{"compound": "rhombohedral Ti5Nb3B8C4", "space_group": "R-3m", "system": "H_{i}", "method": "r2SCAN meta-GGA", "change in total magnetic moment of the cell on adding one H atom [μ_B]": 0.00}
{"compound": "monoclinic B3AsP2", "space_group": "Cc", "method": "r2SCAN+rVV10", "modulus of rigidity (G) [GPa]": 161, "modulus of elasticity [GPa]": 363}
{"compound": "TeO2", "space_group": "P21/c", "method": "r2SCAN meta-GGA", "magnetization M [μB per atom]": 0.0}
{"compound": "tetragonal Th2MoO5", "space_group": "I4/m", "method": "r2SCAN meta-GGA", "ΔH_f [eV atom⁻¹]": -3.4}
{"compound": "FeB-type YNi", "method": "r2SCAN meta-GGA", "V/N [A^3/atom]": 20, "measured": "volume 20.34 Å³/atom (diffraction)"}
{"compound": "tetragonal Ag3AsSe4", "space_group": "I-42m", "method": "r2SCANh", "V/N [A^3/atom]": 26}
{"compound": "triclinic Na3LiMo6Se8", "space_group": "P-1", "method": "HSE06 hybrid DFT", "computed minimum direct band gap [eV]": 1.96, "computed band gap with SOC [eV]": 1.78}
{"compound": "tetragonal Fe7Pd3", "space_group": "P4/nmm", "method": "r2SCAN meta-GGA", "V/N [A^3/atom]": 13}
{"compound": "tetragonal W2CoGe", "space_group": "P4/nmm", "method": "r2SCAN meta-GGA", "largest site-resolved magnetic moment [μ_B]": 1.73, "saturation magnetization [T]": 0.00, "absolute spin polarisation at the Fermi level [%]": 0.00, "energy of the lowest non-ferromagnetic order relative to the ferromagnetic state [meV per magnetic atom]": -39.1}
{"compound": "Y2ZnTe4", "space_group": "Pnma", "system": "(101) surface", "method": "r2SCAN meta-GGA", "ionization potential (IP) [eV]": 5.4}
{"compound": "triclinic Mg4HfSn4GeF30", "space_group": "P1", "method": "r2SCAN meta-GGA", "bulk modulus [GPa]": 19}
{"compound": "sulvanite Cu3NbTe4", "space_group": "P-43m", "system": "neutral V_{Cu}, Cu-rich limit", "method": "r2SCAN+rVV10", "formation energy [eV]": 1.0}
{"compound": "HgZnIn4Se8", "space_group": "F-43m", "system": "neutral In vacancy, In-rich", "method": "r2SCAN+rVV10", "formation energy [eV]": 3.9}
{"compound": "monoclinic Ag2Hg2InV3O12 (100) surface", "space_group": "Cc", "method": "r2SCAN meta-GGA", "remark": "may be polar", "surface energy [J/m2]": 0.6}
{"compound": "CsBa6TiRu4O18", "space_group": "P-3m1", "method": "DFT (PBEsol)", "remark": "the magnetic order is undecided", "magnetization M [μB per atom]": 0.0}
{"compound": "tetragonal Zr4BN", "space_group": "P-4m2", "method": "r2SCAN meta-GGA", "V/N [A^3/atom]": 18}
{"compound": "LiRh2O4", "space_group": "Fd-3m", "system": "(311) surface", "method": "r2SCAN meta-GGA", "surface energy [J/m2]": 1.5}
{"compound": "Sc2AgGa", "space_group": "Fm-3m", "system": "(111) surface", "method": "r2SCAN meta-GGA", "surface energy [J/m2]": 1.4}
{"compound": "cubic LaTh3CN3 (100) surface", "space_group": "Pm-3m", "method": "r2SCAN meta-GGA", "remark": "on the Th2CN side of (100), next to C and Th", "adsorption energy ΔE_ads of H2 dissociated into neighboring fragments, calculated with r2SCAN [eV]": -0.59}
{"compound": "orthorhombic Mg2Cd2TeS3", "space_group": "Pmn21", "system": "Li_{Mg}", "method": "r2SCAN+rVV10, against HSE06's band edges", "dopant acceptor ionization energy E_A − E_V [eV]": 0.96, "depth of the defect's deepest level from the nearer band edge [eV]": 0.96}
{"compound": "cubic La3Mg3HfNbO12", "space_group": "Ia-3", "method": "HSE06 hybrid DFT", "computed band-gap energy [eV]": 5.4}
{"compound": "tetragonal CuAlTa4Te4", "space_group": "P422", "method": "r2SCAN+rVV10", "weighted surface energy of the Wulff shape [J/m2]": 0.34, "percentage area of the main crystallographic form in the equilibrium habit [%]": 86, "flatness of the Wulff construction": 1, "elongation of the Wulff shape": 4.54, "Wulff shape sphericity Ψ": 0.68, "E_form (5 nm NP) [eV atom⁻¹]": -0.230}
{"compound": "monoclinic AgCr2F7", "space_group": "C2/c", "method": "r2SCAN meta-GGA", "magnetization M [μB per atom]": 0.0}
{"compound": "triclinic K12BaY13SbS25", "space_group": "P1", "method": "r2SCAN meta-GGA", "ΔH_f [eV atom⁻¹]": -2.2}